crystal & space group & case & functional & remark & result & measured \\
\hline
Ti$_{6}$CSb$_{2}$(101) slab & Fm-3m, #225 & slab thickness = 4.8 Å & HSE06 & - & valence band maximum below the vacuum level 4.17 eV & - \\
Nb3Te5 & P1 & neutral Te vacancy (site 8 of 10), 32-atom cell & HSE06 & - & calculated energy gap between occupied and unoccupied states 0.033 eV & - \\
ordered Mg$_{0.4}$Hg$_{0.2}$Zn$_{0.4}$Se & Cm, #8 & neutral O interstitial defect ($\mathrm{O_{i}}$), 30-atom cell, chemical potentials of the pure elements & r²SCAN & - & defect formation enthalpy ΔH$_{f}$ -0.49 eV & - \\
ScCu$_{3}$Ga$_{2}$(10-10) slab & P6$_{3}$/mmc, #194 & slab thickness = 3.6 Å & HISS & - & calculated band gap 0.00 eV & - \\
1T-titanium ditelluride & - & Ga-for-Ti substitution ($\mathrm{Ga_{Ti}}$), 1 out of 9 & rVV10 & - & energy of substitution 2.05 eV & - \\
TaWSe$_{3}$Te & P3m1, #156 & - & rVV10 & - & density of states within about 0.4 eV of the Fermi energy 0.450 states/eV per atom & - \\
MgScS$_{2}$ & R-3m, #166 & - & PBEsol & - & density of states within about 0.2 eV of the Fermi energy 0.416 states/eV per atom; mean Fermi velocity ⟨v$_{F}$⟩ 4.682 10⁵ m/s & - \\
GdPdAl & - & (10-10) film, about 12 Å thick, with Y for the outermost Gd & r²SCAN & - & magnetization M 1.64 μB/atom & - \\
NaBeP & P-6m2, #187 & Al-for-Be substitution ($\mathrm{Al_{Be}}$), 8.33% Al-doped & PBEsol & - & calculated widest band gap in the vicinity of the Fermi level 0.517 eV; calculated energy gap between occupied and unoccupied states 0.000 eV & - \\
BiNbO4 & P-1 & Ta substituting for Nb (site 2 of 2), 1 in 4 & LDA & - & calculated widest band gap in the vicinity of the Fermi level 2.646 eV; calculated energy gap between occupied and unoccupied states 2.646 eV & undoped BiNbO4 (P-1): band gap = 3.36 eV (powder, diffuse reflectance) \\
Co2AgAl3 & P4/mmm & (110) surface, 4.0 Å film & HSE06 & - & density of states within about 0.2 eV of the Fermi energy 0.312 states/eV per atom; spin polarization near the Fermi level -36.82 %; highest spin moment of any atom 1.639 μ_B & - \\
CaAgSb & Pnma, #62 & - & LDA & - & formation enthalpy -0.76 eV per atom & - \\
Fe$_{4}$CoAl$_{5}$ & P4/mmm, #123 & neutral O interstitial defect ($\mathrm{O_{i}}$), 40-atom simulation cell & r2SCAN+rVV10 & doubtful & density of states within about 0.4 eV of the Fermi energy 0.504 states/eV per atom; spin polarization near the Fermi level -50.88 %; total spin magnetic moment of the cell 16.1 μ_B; highest spin moment of any atom 2.210 μ_B & - \\
SmRu$_{2}$Si$_{2}$(100) slab & I4/mmm, #139 & slab thickness = 4.2 Å & r²SCAN & - & density of states within about 0.2 eV of the Fermi energy 1.073 states/eV per atom; spin polarization near the Fermi level 43.09 %; highest spin moment of any atom 5.636 μ_B & - \\
BaLaCuS$_{3}$(010) slab & P2$_{1}$/m, #11 & slab thickness = 8.1 Å & BEEF-vdW & doubtful: it includes the strain energy of another functional's geometry & E$_{surf}$ 0.70 J m-2 & - \\
L12 ScIr3 & Pm-3m & Hf substituting for Sc, 1 in 8 & r²SCAN & - & density of states within about 0.4 eV of the Fermi energy 0.869 states/eV per atom & - \\